1. ZrTi2N3 (space group Immm): PBE bulk modulus B0 258 GPa
2. Y2Sc2InN5 (110) surface (space group I4/mmm), 7.1 Å slab: LDA CBM depth below vacuum 3.08 eV
3. LaBi2FeO6 (space group R3): revTPSS largest atomic spin magnetic moment 3.968 Bohr magnetons
4. defect chalcopyrite CdAl2Se4 (space group I-4): r²SCAN highest Γ-point phonon frequency of the simulation cell 372.8 1/cm
5. AgCuAl2 (space group Imm2): PBE (remark: without LO-TO splitting) ω_max(Γ) 313 1/cm
6. Cu3Sn (0001) surface (space group P6_3/mmc), 6.4 Å slab: vdW-DF-cx electronic density of states near the Fermi level (within about 0.2 eV) 0.381 states/eV per atom
7. Ga2PAs (space group Pmn21): HSE06@PBE theoretical electronic band gap 1.69 eV [measured: Ga2PAs (alloy, F-43m): band gap 2.0 eV (300 K)]
8. GaBi, (110) slab, ≈13 Å thick, Bi → Sb substitution at the outermost Bi sites: rVV10 (remark: doubtful) work function φ 4.43 eV
9. NiSe (space group P4/nmm), two-dimensional crystal, 3-layer-thick film: LDA work function φ 4.76 eV
10. Al3In3WO12 (space group R3): PBEsol (remark: doubtful: it includes the strain energy of another functional's geometry) energy relative to the composition-weighted average of In6WO12 and Al6WO12 in their R-3 forms 50.21 meV/atom
11. BaGa2As2 (010) surface (space group P2_1/c), 5.1 Å slab: PET-MAD-S 1.6+D3(BJ) (machine-learned potential) surface energy per unit area 0.82 J m⁻²
12. BN (space group P-6m2), two-dimensional crystal, 5-layer-thick film: PBE valence band maximum below the vacuum level 5.74 eV